Calculated properties

compound & space group & system & theory & V/N [Å^3/atom] & expt. \\
\hline
monoclinic CsMgAs & C2/m, No. 12 & - & PBEsol & 34.2 & - \\
cubic Sc₃InS & Pm-3m, No. 221 & - & PET-MAD-S 1.6 (machine-learned potential) & 22.6 & - \\
SiGeO4 & P21212 & - & PET-OMat-S (machine-learned potential) & 8.7 & - \\
Heusler FeCo₂Ga & - & - & TPSS & 11.3 & volume 11.80 Å³/atom (diffraction) \\
trigonal InGaAlAs₃ & P3m1, No. 156 & uniaxially strained by +3% along [0001] & PET-MAD-S 1.6+D3(BJ) (machine-learned potential) & 24.7 & - \\
rhombohedral BaMgAg₂ & R-3m, No. 166 & - & r²SCAN & 28.6 & - \\
α-oxygen (O) & - & - & BLYP+D3 & 16.3 & - \\
orthorhombic TaNb₄Mo & Cmmm, No. 65 & - & PBEsol & 17.1 & - \\